Computed values

| Compound | Space group | Case | Functional | Remark | Computed band gap [eV] | experiment |
|---|---|---|---|---|---|---|
| La1 O3 Sc1 | P63/mmc | - | PBE0 | - | 5.66 | La1 O3 Sc1 (Pnma): band gap 6.0 eV (onset of optical conductivity) |
| Ge1 Si1 | P63/mmc | uniaxial strain ∥ [11-20]: +2.4%, transverse dimensions constant | PBE0@PBE | - | 1.45 | Si0.5Ge0.5 (alloy, amorphous): optical gap 1.43 eV (film, hydrogenated a-Si,Ge:H, about 50 at.% Ge, magnetron sputtered, Tauc plot) |
| BiSb5Se6 | P3m1 | on the lattice of BiSb5Te6 | LDA | - | 0.00 | - |
| NaCl-type BaSe | - | - | GW (G0W0@PBE) | - | 3.04 | band gap 3.6 eV |
| Mo7 Ta1 | C2/m | at a pressure of 8 GPa | LDA | - | 0.00 | - |
| Al1 Ga1 Sb2 | R3m | under biaxial strain of +2.4% in the (0001) plane, other dimensions fixed | PBEsol | - | 0.00 | - |
| Mg3 O4 Zn1 | Imm2 | uniaxially strained by -2% along [100] | HSE06@PBE | - | 4.16 | - |
| O6 V2 Zn1 | C2 | at a pressure of 10 GPa | r2SCAN | - | 2.35 | O6 V2 Zn1 (C2): optical gap 2.09 eV (from a Tauc plot for an indirect gap, at an unstated temperature, by diffuse reflectance, on a powder) |
| Fe1 Nb1 O6 Sr2 | P4/mmm | - | PBE | - | 0.00 | Fe1 Nb1 O6 Sr2 (cubic double perovskite, Fm-3m): band gap 2.06 eV |
| GaSBr | - | sheet, -0.5% biaxial strain in its plane | PBE0@PBE | - | 3.00 | - |
| CaTeO4 | P6222 | - | HSE06@PBE | - | 4.22 | - |
| WMo3Se8 | P-6m2 | - | HSE06@PBE | - | 1.29 | - |
| As1 Na3 Se3 | P213 | -2.4% (001) biaxial strain | HSE03 | - | 2.63 | - |
| La1 Lu1 O3 | P21/m | +2% (001) biaxial strain | HSE06@PBE | - | 6.01 | La1 Lu1 O3 (Pnma): optical gap 5.6 eV (at an unstated temperature, on a single crystal) |
| antiperovskite Fe3RhN | Pm-3m | - | revPBE | - | 0.00 | - |
| C4 Pd1 Pt1 Rb4 | P-3m1 | in the Cs4PtPdC4 lattice | HSE06@PBE | - | 2.10 | - |
| Ga4 S2 Se1 Te1 | P3m1 | under biaxial strain of +1.6% in the (0001) plane, other dimensions fixed | HSE06@PBE | - | 1.03 | - |
| Li3 Sb1 | Fm-3m | - | GW (G0W0@LDA) | - | 1.36 | band gap 1.25 eV (β) |
| C1 Ge1 Si6 | Pm | - | GFN1-xTB (tight binding) | - | 0.00 | - |
| Li1 Nb2 O5 | Pnma | in the LiV2O5 lattice | HSEsol | doubtful: a missing or small moment may come from starting with too little spin, or none | 0.00 | - |
| PbCl2-type SrF2 | - | shear strain of +1.2% between the [001] and [010] directions | mBJ | - | 9.91 | - |
| Sn3GeO4 | Cm | - | LDA | - | 1.31 | - |
| Nb1 O5 Ta1 | I4mm | - | HSE06@PBE | - | 3.17 | - |
| Au1 I6 K2 Lu1 | Fm-3m | - | vdW-DF2 | - | 1.01 | - |
| SnSi5C6 | P3m1 | - | PBEsol | - | 0.66 | - |
| Al2 O5 Zr1 | Cmcm | +3% (001) biaxial strain | r2SCAN | - | 5.18 | - |
| layered perovskite RbLaTa2O7 | - | +3% (110) biaxial strain | HSE06@PBE | - | 4.02 | RbLaTa2O7 (P4/mmm): optical gap 3.88 eV (roughly, at an unstated temperature, from a Tauc plot, on a powder) |
| Ge1 O8 Si1 W2 | Pmmm | shear strain of +6.75% between the [001] and [100] directions | PBEsol | - | 0.00 | - |
| Cd3 S2 Te1 | P3m1 | -2% (0001) biaxial strain | HSE06 | - | 0.44 | - |
| Ge1 O8 Ti1 Zr2 | P-4m2 | in the HfZr2TiO8 lattice | r2SCAN | - | 1.24 | - |
| Cu2 S4 Sn1 Zn1 | I-4 | -0.8% (001) biaxial strain | r2SCAN | - | 0.55 | - |
| MgCu2O3 | P4mm | at 12 GPa | LDA | - | 0.00 | MgCu2O3 (Pmmn) at ambient pressure: band gap 1.0 eV |